Calculated properties

We ran DFT-PBEsol on the (001) surface of TiNiSi2 (space group Pmmn) (14.5 Å film) and found that its density of electronic states g(E) within roughly 0.2 eV on either side of the Fermi level is 0.594 states/eV per atom. When La4Sb3 (space group I-43d, no. 220) is calculated with DFT-PBE (remark: doubtful), the density of electronic states g(E) within roughly 0.4 eV on either side of the Fermi level is 0.953 states/eV per atom. When an indium-on-cadmium substitution (InCd) in defect chalcopyrite cadmium aluminum sulfide (space group I-4, no. 82) (1 of 5 replaced) is calculated with AM05, the total spin moment ms of the cell is 0.925 Bohr magnetons and the maximum spin magnetic moment on a single atom is 0.260 Bohr magnetons. When the neutral zirconium vacancy (VZr) (next to 1 C and 5 N) in Zr3CN2 (space group I4/mmm, no. 139) (supercell of 30 atoms) is calculated with DFT-PBEsol, the density of electronic states g(E) within roughly 0.4 eV on either side of the Fermi level is 0.226 states/eV per atom. We ran PBE+D3(BJ) on Bi substituting for Se (site 2 of 7) in W4SSe7 (space group P3m1) (1 in 21) (remark: doubtful: the moment doesn't fit the electron count, so bands are partly filled on this k-mesh) and found that its total spin moment ms of the cell is 0.625 Bohr magnetons and its maximum spin magnetic moment on a single atom is 0.102 Bohr magnetons. When a film with its surfaces parallel to the (111) planes of PtSn2 (around 11 angstroms thick, outermost tin swapped out for indium) is calculated with DFT-PBE, the E_vac − EF is 4.13 eV. We ran DFT-PBEsol on a (001)-oriented surface of rutile titanium(IV) oxide (7.4 Å thick layer) and found that its ionization energy is 5.70 eV. Experiment gives it an ionisation energy of 7.57 eV (single crystal, (001) face, UPS work function plus XPS valence-band edge). We ran DFT-PBE on Li2Ca2SbAs (space group Pmm2, no. 25) and found that its V/N is 24.0 Å³ per atom. When Hf3ZrSn2O2 (space group C2, no. 5) is calculated with DFT-PBEsol, the calculated band gap is 0.00 eV. We ran BLYP on the neutral silicon vacancy (VSi) (next to 1 Mo, 5 Si, 3 Ta and 1 W) in TaWMoSi6 (space group Fmm2, no. 42) (supercell of 27 atoms) (remark: doubtful: the average over energy may be far from the value at the Fermi level itself, and can even change the other way) and found that its density of electronic states g(E) within roughly 0.4 eV on either side of the Fermi level is 0.377 states/eV per atom. We ran EAM (force field) on Cu4Al3 (space group R-3m, no. 166) and found that its elastic stiffness c44 is 29.56 GPa. When a (11-20)-oriented surface of Cd2NF (space group R-3m, no. 166) (5.2 Å thick layer) is calculated with RPBE, the calculated band gap is 0.00 eV. Experimentally, bulk Cd2NF (alloy, Fm-3m) has an optical gap of 2.48 eV (298 K, UV-vis diffuse reflectance).